DFT results

[HSE06@PBE] wurtzite boron nitride: calculated band gap = 6.58 eV; vs experiment: BN (hexagonal, P63/mmc): band gap = 6.5 eV (approximate value)
[HSE06] rocksalt rubidium iodide, under 2 GPa pressure: calculated band gap = 5.35 eV; vs experiment: RbI (Fm-3m) at ambient pressure: optical gap = 5.7 eV (lowest absorption peak)
[r²SCAN] tetragonal GaAl2PN4 (space group No. 121), fixed GaAl2BN4 cell: calculated band gap = 0.00 eV
[PBE] tetragonal tin arsenide (space group No. 107): calculated band gap = 0.00 eV
[LAK] C54 titanium disilicide: calculated band gap = 0.00 eV; vs experiment: band gap = 0 eV (a metal, no gap)
[GW (G0W0@PBE)] ZnSiN2 (space group P3m1), at 1.5 GPa: calculated band gap = 2.03 eV
[GW (G0W0@PBE)] zincblende cadmium selenide, under 4 GPa pressure: calculated band gap = 1.45 eV; vs experiment: CdSe (sphalerite, F-43m) at ambient pressure: band gap = 1.7 eV (300 K, direct)
[r²SCAN] YMg (space group Pm-3m), on the lattice of YZn: calculated band gap = 0.00 eV
[HSEsol] cubic ZrCoBi (space group No. 216): calculated band gap = 1.38 eV
[LDA] ScSe (space group Fm-3m), on the lattice of LaSe: calculated band gap = 0.00 eV
[HSE06] Al3NP2 (space group P3m1), +1.6% biaxial strain in the (11-20) plane, other dimensions held: calculated band gap = 0.73 eV
[PBEsol] rhombohedral K2MgC2O6 (space group No. 166): calculated band gap = 4.02 eV
[WC] bcc chromium: calculated band gap = 0.00 eV; vs experiment: band gap = 0 eV (a metal, no gap)
[r²SCAN] rhombohedral InGaN2 (space group No. 166), -2% (0001) biaxial strain: calculated band gap = 1.22 eV; vs experiment: In0.5Ga0.5N (alloy, wurtzite, P63mc): band gap = 1.75 eV (film, 295 K, optical absorption)
[PBE+D3(BJ)] aluminum nitride: calculated band gap = 4.37 eV; vs experiment: band gap = 6.1 eV
[B3LYP] Mg2Si (space group Fm-3m), -0.8% uniaxial strain along [111]: calculated band gap = 1.17 eV; vs experiment: unstrained Mg2Si (anti-fluorite, Fm-3m): band gap = 0.78 eV